HSE06 run on tetragonal Mg4GeSiO8 [I-4] finished: computed bandgap energy = 5.33 eV
HSE06@PBE run on cubic PbRbF3 [Pm-3m], at p = 2 GPa finished: computed bandgap energy = 3.33 eV
HSE06 run on Mg5Cd3S8 [P-42m] finished: computed bandgap energy = 3.52 eV
PBE0@PBE run on orthorhombic MoW3Se4Te4 [Pmm2], +3% (010) biaxial strain, out-of-plane dimension fixed finished: computed bandgap energy = 1.65 eV
HSE06@PBE run on cubic PbRbCl3 finished: computed bandgap energy = 2.62 eV
r2SCAN run on tetragonal CdCa2H6 [I4/mmm], in the unit cell of Ca2HgH6 finished: computed bandgap energy = 0.24 eV
r2SCAN run on cubic ScTlK2Br6 [Fm-3m], at p = 8 GPa finished: computed bandgap energy = 2.00 eV
PBEsol0 run on monoclinic InAlGaP3 [Cm] finished: computed bandgap energy = 2.75 eV
HSE06@PBE run on tetragonal SnCdO2 [P4mm], in the unit cell of MgSnO2 finished: computed bandgap energy = 1.00 eV
PBEsol run on cubic NaSbF6 [Fm-3m], +0.8% [110] uniaxial strain finished: computed bandgap energy = 4.97 eV
HSE06 run on SnSi2 [P-3m1] finished: computed bandgap energy = 0.55 eV
HSE06@PBE run on GeTe, ultrathin sheet finished: computed bandgap energy = 1.20 eV
PBE run on LaLuF6 [P2/m], +2.4% uniaxial strain along [010] finished: computed bandgap energy = 6.44 eV
HSE06@PBE run on HfZrGe2O8 [I-4], +1.5% biaxial strain in the (001) plane finished: computed bandgap energy = 5.85 eV
PBE run on monoclinic PtHfSe2Te2 [P2/m], at p = 4 GPa finished: computed bandgap energy = 0.00 eV
WC run on TiSiC2 [P63mc], +2% biaxial strain in the (0001) plane, other dimensions held finished: computed bandgap energy = 1.05 eV
B3PW91 run on WS2 [P63/mmc] finished: computed bandgap energy = 1.86 eV [observed: band gap = 1.4 eV (indirect, bulk)]
BLYP run on tetragonal Cd2RbAsSe [I-4m2] (remark: doubtful: so small a gap may close between the k-points) finished: computed bandgap energy = 0.02 eV
PBE run on monoclinic Pd3NiGe4 [Pm], (001) in-plane biaxial strain of -1.2% finished: computed bandgap energy = 0.00 eV
r2SCAN run on tetragonal AlIn2As3 [I-4m2], -1% [110] uniaxial strain finished: computed bandgap energy = 0.76 eV
rVV10 run on trigonal Cr2Pb2Te5 [P-3m1] finished: computed bandgap energy = 0.00 eV
PBEsol run on rhombohedral Al3PtRu4Ti2 [R3m], +1.5% [0001] uniaxial strain finished: computed bandgap energy = 0.00 eV
GW (G0W0@PBE) run on monoclinic PbHfGeSiO8 [P2] finished: computed bandgap energy = 2.66 eV
LDA run on Si5GeN8 [Pm] finished: computed bandgap energy = 3.97 eV
r2SCAN run on tetragonal GaAgLa2 [P4/mmm], at p = 6 GPa finished: computed bandgap energy = 0.00 eV
PBE run on MgPtO2 [R-3m], +3% uniaxial strain along [11-20] finished: computed bandgap energy = 0.00 eV
PBEsol run on tetragonal V2NbTaO10 [P4], +2.4% [001] uniaxial strain finished: computed bandgap energy = 1.68 eV
RPBE run on orthorhombic NbCr3Ta2C6 [Pmmm], +1.5% [010] uniaxial strain finished: computed bandgap energy = 0.00 eV
LDA run on monoclinic TiSi3O8 [C2/m], (010) in-plane biaxial strain of +1.5% finished: computed bandgap energy = 1.65 eV
HSE03 run on AuAgTe4 [P2/c] finished: computed bandgap energy = 0.00 eV [observed: band gap = 0 eV (metallic, no gap)]
revTPSS run on Pb2BiNbO6 [Pmm2] finished: computed bandgap energy = 1.44 eV
r2SCAN run on monoclinic CaCH2O3Cl [C2/m], +2% (001) biaxial strain, out-of-plane dimension fixed finished: computed bandgap energy = 4.04 eV